Simulation summary

| compound | space group | case | method | remark | result | experimental value |
|---|---|---|---|---|---|---|
| MgZnSeTe | R3m, rhombohedral | +1.6% isotropic strain within the (0001) plane | DFT-r2SCAN | - | a 4.343 Å; length of lattice vector c 20.67 Å; calculated density 4.371 g/cm3; average nearest-neighbor distance 2.554 Å; minimum first-shell coordination distance d$_{min}$ of Mg 2.609 Å; distance from Mg to its farthest first-shell neighbor 2.813 Å | - |
| Si$_{4}$GeSn$_{3}$ | Amm2, orthorhombic | - | DFT-r2SCAN | - | a 4.175 Å; unit-cell parameter b 8.250 Å; length of lattice vector c 11.88 Å; calculated density 4.392 g/cm3; average nearest-neighbor distance 2.484 Å | - |
| InGaSSe$_{2}$ | Cc, monoclinic | - | DFT-PBEsol | - | a 10.25 Å; unit-cell parameter b 10.07 Å; length of lattice vector c 7.468 Å; calculated density 4.149 g/cm3; average nearest-neighbor distance 2.349 Å; conventional unit-cell parameter β 128.9 ° | - |
| MgAu$_{2}$Al | P6$_{3}$/mmc, hexagonal | - | DFT-r2SCAN | - | a 4.366 Å; length of lattice vector c 8.652 Å; calculated density 10.35 g/cm3; average nearest-neighbor distance 2.695 Å | - |
| AuSn | P2$_{1}$/m, monoclinic | - | DFT-PBEsol | - | a 4.331 Å; unit-cell parameter b 3.669 Å; length of lattice vector c 5.571 Å; calculated density 12.20 g/cm3; average nearest-neighbor distance 2.799 Å; conventional unit-cell parameter β 104.0 ° | AuSn (δ, NiAs type, P63/mmc): density 11.74 g/cm³ |
| trigonal AgC2N3 | P3121 | +3% uniaxial strain along [1-100] | DFT-r2SCAN | doubtful: two programs disagree under PBEsol | a 3.599 Å; length of lattice vector c 23.75 Å | unstrained AgC2N3 (P3121): a = 3.599, c = 22.859 Å (single crystal, 293 K, single-crystal X-ray diffraction) |
| Pb$_{2}$AlTaO$_{6}$ | Fm$\bar{3}$m, cubic | at 3 gigapascals | DFT-HSE06 | - | a 7.798 Å; calculated density 10.06 g/cm3; average nearest-neighbor distance 2.092 Å; minimum first-shell coordination distance d$_{min}$ of Pb 2.757 Å; distance from Pb to its farthest first-shell neighbor 2.757 Å; ΔV/V -1.500 % | - |
| Cd2Zn3S2Se3 | Imm2 | +1% biaxial strain in the (001) plane | DFT-r2SCAN | - | a 4.071 Å; unit-cell parameter b 4.089 Å; length of lattice vector c 28.62 Å; calculated density 5.033 g/cm3; average nearest-neighbor distance 2.470 Å; minimum first-shell coordination distance d$_{min}$ of Se 2.463 Å | - |
| magnesium nitride | P6$_{3}$/mmc, hexagonal | -1.5% isotropic strain within the (0001) plane | DFT-HSE06 | - | a 3.402 Å; length of lattice vector c 12.15 Å; calculated density 2.753 g/cm3; average nearest-neighbor distance 2.052 Å; minimum first-shell coordination distance d$_{min}$ of N 1.964 Å; distance from N to its farthest first-shell neighbor 2.189 Å | unstrained Mg3N2 (cubic, Ia-3): density 2.71 g/cm³ (298 K) |
| OsAsSb | Pmn2$_{1}$, orthorhombic | - | DFT-r2SCAN | - | a 3.147 Å; unit-cell parameter b 5.694 Å; length of lattice vector c 6.469 Å; calculated density 11.08 g/cm3; average nearest-neighbor distance 2.530 Å | - |
| Sc$_{2}$In$_{3}$AlN$_{6}$ | C2/m, monoclinic | - | DFT-r2SCAN | - | a 10.54 Å; unit-cell parameter b 3.205 Å; length of lattice vector c 9.021 Å; calculated density 6.553 g/cm3; average nearest-neighbor distance 2.194 Å; conventional unit-cell parameter β 114.9 ° | - |
| InAl$_{3}$Sb$_{2}$As$_{2}$ | Cm, monoclinic | -0.8% isotropic strain within the (010) plane | DFT-r2SCAN | - | a 14.07 Å; unit-cell parameter b 4.276 Å; length of lattice vector c 7.306 Å; calculated density 4.518 g/cm3; average nearest-neighbor distance 2.545 Å; minimum first-shell coordination distance d$_{min}$ of Sb 2.589 Å | - |